r2SCAN+rVV10 gives the (101) facet of AlCdGaSe4 (I-4) (remark: may be polar) a surface energy σ of 0.58 J m⁻². DFT-HSE06 gives N3O6Sc7 (P-31m) a calculated electronic band gap of 3.02 eV. DFT-r2SCAN gives the (0001) facet of Co3GeNb2 (P63/mmc) a surface energy σ of 2.32 J m⁻². r2SCAN+rVV10 gives Li11RbS16Sb3Ta (P21) a bulk modulus B of 28 GPa. r2SCAN+U predicts that O24PtTi11 (Pmm2) has a volume per atom of 11.6 Å³ per atom. DFT-r2SCAN predicts that Se7TeZn8 (F-43m) has a shear modulus μ of 29 GPa and a modulus of elasticity of 76 GPa. DFT-r2SCAN predicts that In3Ni2 (P-3m1) has a volume per atom of 17.6 Å³ per atom. In the lab, it shows a volume of 17.65 Å³/atom (diffraction). HSE06+D3 gives GeAsS3Cl (C2/m) a calculated minimum direct band gap of 3.09 eV, a calculated E_gap with SO coupling of 2.90 eV, a crystal density of 2.95 g/cm³ and an energy above the convex hull of competing phases of 43 meV atom⁻¹. DFT-r2SCAN gives O32ScTi15 (I-4m2) a net magnetic moment μ of 0.00 μB per atom. r2SCAN+rVV10 gives Cs2MgS2 (Ibam) a net magnetic moment μ of 0.00 μB per atom. DFT-r2SCAN gives Ni9PtW2 (I4/mmm) a shear modulus μ of 111 GPa and a modulus of elasticity of 290 GPa. DFT-r2SCAN gives the (010) facet of GdLi2NO3Si (Cm) a surface energy σ of 1.38 J m⁻². r2SCAN+rVV10 predicts that Sr4PdO5 (I4/m) (no spin) has a volume per atom of 15.7 Å³ per atom. r2SCAN+rVV10 predicts that the (110) facet of HfLu2S6Sn (Fdd2) has a surface energy σ of 0.62 J m⁻². HSE06+D3 gives BiTi6S13Cl (R3) a volume per atom of 21.2 Å³ per atom. r2SCAN+U gives O48Ti21W2 (Pmm2) an E_form of -3.14 eV/atom. DFT-r2SCAN gives TeO3 (R-3m) a net magnetic moment μ of 0.00 μB per atom. DFT-r2SCAN gives LiScNiSn (F-43m) a volume per atom of 15.5 Å³ per atom. DFT-r2SCAN gives the (11-20) surface of BeAl2C2 (P-3m1) a surface energy σ of 1.97 J m⁻². DFT-r2SCAN gives Lu15In4ZrN20 (R3m) a net magnetic moment μ of 0.00 μB per atom. r2SCAN+rVV10 predicts that BeNiF6 (P21/c) has a net magnetic moment μ of 0.00 μB per atom. DFT-HSE06 predicts that ludwigite-type BGaNi2O5 has an E_form of -1.95 eV/atom. DFT-r2SCAN gives Ge32Y15 (P321) an E_form of -0.61 eV/atom. r2SCANh gives tristrontium tungstate (R-3) an ε(0) of 12.8.